DFT results

Compound	Symmetry	System	Method	Result	lab value
monoclinic K<sub>2</sub>SnGe<sub>2</sub>O<sub>7</sub>	C2/c, no. 15	gap: HSE06, wavelength: 589, thickness: 500	r2SCAN with independent particles and HSE06's gap	difference in optical absorption threshold between polarizations 0.53 eV; abs. coeff. (589 nm) 0.00 per μm; high-frequency dielectric constant ε<sub>∞</sub> in the independent-particle approximation 3.02; V<sub>d</sub> 44.6	-
monoclinic K<sub>3</sub>PdP<sub>2</sub>I	P2<sub>1</sub>/m, no. 11	gap: HSE06, wavelength: 589, thickness: 500	r2SCAN+rVV10 with independent particles and HSE06's gap	difference in optical absorption threshold between polarizations 0.21 eV; abs. coeff. (589 nm) 0.24 per μm; theoretical maximum solar cell efficiency for a film 500 nm thick 14.0 %; high-frequency dielectric constant ε<sub>∞</sub> in the independent-particle approximation 5.64	-
CsGeBr2Cl	Cm	gap: HSE06, wavelength: 589, thickness: 500	r2SCAN with independent particles and HSE06's gap	difference in optical absorption threshold between polarizations 0.52 eV; abs. coeff. (589 nm) 4.59 per μm; theoretical maximum solar cell efficiency for a film 500 nm thick 26.8 %; high-frequency dielectric constant ε<sub>∞</sub> in the independent-particle approximation 4.76	-
NaCa4As3	P1	gap: HSE06, wavelength: 589, thickness: 500	r2SCAN with independent particles and HSE06's gap	difference in optical absorption threshold between polarizations 0.75 eV; abs. coeff. (589 nm) 2.01 per μm; theoretical maximum solar cell efficiency for a film 500 nm thick 28.5 %; high-frequency dielectric constant ε<sub>∞</sub> in the independent-particle approximation 7.49	-
monoclinic magnesium tetraphosphide (MgP<sub>4</sub>)	P2<sub>1</sub>/c, no. 14	gap: HSE06, wavelength: 589, thickness: 500	r2SCAN with independent particles and HSE06's gap	difference in optical absorption threshold between polarizations 0.55 eV; abs. coeff. (589 nm) 2.01 per μm; theoretical maximum solar cell efficiency for a film 500 nm thick 18.9 %; high-frequency dielectric constant ε<sub>∞</sub> in the independent-particle approximation 8.85	-
monoclinic iron(II) oxide (FeO)	C2/m, no. 12	gap: HSE06, wavelength: 589, thickness: 500	r2SCAN+U with independent particles and HSE06's gap	difference in optical absorption threshold between polarizations 0.58 eV; abs. coeff. (589 nm) 0.00 per μm; theoretical maximum solar cell efficiency for a film 500 nm thick 4.1 %; high-frequency dielectric constant ε<sub>∞</sub> in the independent-particle approximation 3.21	FeO (Fm-3m): electronic permittivity = 11.13 (298 K, IR reflectivity)
Rb2ZrO3	Cmc21	gap: G0W0, wavelength: 589, thickness: 500	r2SCAN with independent particles and G0W0's gap	difference in optical absorption threshold between polarizations 0.69 eV; abs. coeff. (589 nm) 0.00 per μm; high-frequency dielectric constant ε<sub>∞</sub> in the independent-particle approximation 2.96; V<sub>d</sub> 51.0	-
orthorhombic GaSeBr	Pnma, no. 62	gap: HSE06, wavelength: 589, thickness: 500	r2SCAN+rVV10 with independent particles and HSE06's gap	difference in optical absorption threshold between polarizations 0.20 eV; abs. coeff. (589 nm) 0.00 per μm; theoretical maximum solar cell efficiency for a film 500 nm thick 2.4 %; high-frequency dielectric constant ε<sub>∞</sub> in the independent-particle approximation 5.09; V<sub>d</sub> 15.0	-
Pb2Hg4CdF10	I4/mmm	gap: HSE06, wavelength: 589, thickness: 500	r2SCAN with independent particles and HSE06's gap	difference in optical absorption threshold between polarizations 0.65 eV; abs. coeff. (589 nm) 0.00 per μm; theoretical maximum solar cell efficiency for a film 500 nm thick 0.1 %; high-frequency dielectric constant ε<sub>∞</sub> in the independent-particle approximation 3.82; V<sub>d</sub> 19.7	-
tetragonal Na<sub>2</sub>Sr(OH)<sub>2</sub>S·6H<sub>2</sub>O	P4mm, no. 99	gap: HSE06, wavelength: 589, thickness: 500	r2SCAN+rVV10 with independent particles and HSE06's gap	difference in optical absorption threshold between polarizations 0.69 eV; abs. coeff. (589 nm) 0.00 per μm; high-frequency dielectric constant ε<sub>∞</sub> in the independent-particle approximation 2.68; V<sub>d</sub> 35.5	-
scheelite SrWO4	I41/a	gap: HSE06, wavelength: 589, thickness: 500	r2SCAN with independent particles and HSE06's gap	difference in optical absorption threshold between polarizations 0.16 eV; abs. coeff. (589 nm) 0.00 per μm; high-frequency dielectric constant ε<sub>∞</sub> in the independent-particle approximation 3.64; V<sub>d</sub> 40.7	-
monoclinic Cs2ScAlS4	C2/c	gap: HSE06, wavelength: 589, thickness: 500	r2SCAN with independent particles and HSE06's gap	difference in optical absorption threshold between polarizations 0.07 eV; abs. coeff. (589 nm) 0.00 per μm; theoretical maximum solar cell efficiency for a film 500 nm thick 0.0 %; high-frequency dielectric constant ε<sub>∞</sub> in the independent-particle approximation 3.87; V<sub>d</sub> 20.2	-
magnesium scandium selenide spinel	-	gap: G0W0, wavelength: 480, thickness: 500	r2SCAN+rVV10 with independent particles and G0W0's gap	difference in optical absorption threshold between polarizations 0.00 eV; abs. coeff. (480 nm) 0.00 per μm; theoretical maximum solar cell efficiency for a film 500 nm thick 4.0 %; high-frequency dielectric constant ε<sub>∞</sub> in the independent-particle approximation 5.91	-
vacancy-ordered double perovskite cesium hafnium bromide	-	gap: HSE06, wavelength: 589, thickness: 500	r2SCAN+rVV10 with independent particles and HSE06's gap	difference in optical absorption threshold between polarizations 0.00 eV; abs. coeff. (589 nm) 0.00 per μm; high-frequency dielectric constant ε<sub>∞</sub> in the independent-particle approximation 3.54; V<sub>d</sub> 23.5	-
trigonal LiMg<sub>2</sub>AlF<sub>8</sub>	P312, no. 149	gap: HSE06, wavelength: 200, thickness: 500	r2SCAN with independent particles and HSE06's gap	difference in optical absorption threshold between polarizations 0.25 eV; abs. coeff. (200 nm) 0.00 per μm; high-frequency dielectric constant ε<sub>∞</sub> in the independent-particle approximation 1.92; V<sub>d</sub> 142.5	-
monoclinic LiBeN	P2<sub>1</sub>/c, no. 14	gap: HSE06, wavelength: 589, thickness: 500	r2SCAN+rVV10 with independent particles and HSE06's gap	difference in optical absorption threshold between polarizations 0.79 eV; abs. coeff. (589 nm) 0.00 per μm; high-frequency dielectric constant ε<sub>∞</sub> in the independent-particle approximation 3.96; V<sub>d</sub> 28.8	-
orthorhombic Rb<sub>2</sub>Ni<sub>3</sub>Se<sub>4</sub>	Fddd, no. 70	gap: G0W0, wavelength: 589, thickness: 500	r2SCAN+rVV10 with independent particles and G0W0's gap	difference in optical absorption threshold between polarizations 0.43 eV; theoretical maximum solar cell efficiency for a film 500 nm thick 25.0 %; high-frequency dielectric constant ε<sub>∞</sub> in the independent-particle approximation 7.54	-
orthorhombic PbSn<sub>3</sub>O<sub>8</sub>	Pmn2<sub>1</sub>, no. 31	gap: HSE06, wavelength: 450, thickness: 500	r2SCAN+rVV10 with independent particles and HSE06's gap	difference in optical absorption threshold between polarizations 0.44 eV; abs. coeff. (450 nm) 5.58 per μm; theoretical maximum solar cell efficiency for a film 500 nm thick 13.1 %; high-frequency dielectric constant ε<sub>∞</sub> in the independent-particle approximation 4.29	-
monoclinic magnesium nickel hydride (Mg<sub>2</sub>NiH<sub>4</sub>)	C2/c, no. 15	gap: own, wavelength: 589, thickness: 500	r2SCAN with independent particles and r2SCAN's gap	difference in optical absorption threshold between polarizations 0.24 eV; abs. coeff. (589 nm) 0.23 per μm; theoretical maximum solar cell efficiency for a film 500 nm thick 16.1 %; high-frequency dielectric constant ε<sub>∞</sub> in the independent-particle approximation 6.80	-
hexagonal KZnP	P6<sub>3</sub>/mmc, no. 194	gap: HSE06, wavelength: 589, thickness: 500	r2SCAN with independent particles and HSE06's gap	difference in optical absorption threshold between polarizations 1.23 eV; abs. coeff. (589 nm) 3.62 per μm; theoretical maximum solar cell efficiency for a film 500 nm thick 27.2 %; high-frequency dielectric constant ε<sub>∞</sub> in the independent-particle approximation 6.85	-
cristobalite-like boron phosphate	-	gap: HSE06, wavelength: 589, thickness: 500	r2SCAN with independent particles and HSE06's gap	difference in optical absorption threshold between polarizations 0.03 eV; abs. coeff. (589 nm) 0.00 per μm; high-frequency dielectric constant ε<sub>∞</sub> in the independent-particle approximation 2.48; V<sub>d</sub> 103.4	electronic permittivity = 2.7 (tetragonal I-4, single crystal, in the basal plane, 300 K, FTIR reflectivity)
tetragonal CaLa<sub>2</sub>Cu<sub>2</sub>O<sub>6</sub>	I4/mmm, no. 139	gap: HSE06, wavelength: 589, thickness: 500	r2SCAN with independent particles and HSE06's gap	difference in optical absorption threshold between polarizations 0.00 eV; abs. coeff. (589 nm) 0.00 per μm; theoretical maximum solar cell efficiency for a film 500 nm thick 1.2 %; high-frequency dielectric constant ε<sub>∞</sub> in the independent-particle approximation 5.27; V<sub>d</sub> 9.7	-
RbNaZn2P2	P-3m1	gap: HSE06, wavelength: 589, thickness: 500	r2SCAN with independent particles and HSE06's gap	difference in optical absorption threshold between polarizations 0.92 eV; abs. coeff. (589 nm) 3.08 per μm; theoretical maximum solar cell efficiency for a film 500 nm thick 27.3 %; high-frequency dielectric constant ε<sub>∞</sub> in the independent-particle approximation 7.30	-
orthorhombic strontium stannate	Pnma, no. 62	gap: G0W0, wavelength: 589, thickness: 500	r2SCAN+rVV10 with independent particles and G0W0's gap	difference in optical absorption threshold between polarizations 0.08 eV; abs. coeff. (589 nm) 0.00 per μm; high-frequency dielectric constant ε<sub>∞</sub> in the independent-particle approximation 3.57; V<sub>d</sub> 42.3	-
orthorhombic TlCu<sub>2</sub>NbS<sub>4</sub>	Ama2, no. 40	gap: HSE06, wavelength: 470, thickness: 500	r2SCAN+rVV10 with independent particles and HSE06's gap	difference in optical absorption threshold between polarizations 0.15 eV; abs. coeff. (470 nm) 0.94 per μm; theoretical maximum solar cell efficiency for a film 500 nm thick 9.8 %; high-frequency dielectric constant ε<sub>∞</sub> in the independent-particle approximation 7.07	-
orthorhombic LuMgScSe<sub>4</sub>	Imma, no. 74	gap: G0W0, wavelength: 450, thickness: 500	r2SCAN with independent particles and G0W0's gap	difference in optical absorption threshold between polarizations 0.22 eV; abs. coeff. (450 nm) 0.00 per μm; theoretical maximum solar cell efficiency for a film 500 nm thick 1.9 %; high-frequency dielectric constant ε<sub>∞</sub> in the independent-particle approximation 5.50; V<sub>d</sub> 14.6	-
CuPt-ordered Ga<sub>2</sub>AsP	R3m, no. 160	gap: HSE06, wavelength: 589, thickness: 500	r2SCAN+rVV10 with independent particles and HSE06's gap	difference in optical absorption threshold between polarizations 0.07 eV; abs. coeff. (589 nm) 0.48 per μm; theoretical maximum solar cell efficiency for a film 500 nm thick 17.8 %; high-frequency dielectric constant ε<sub>∞</sub> in the independent-particle approximation 9.64	-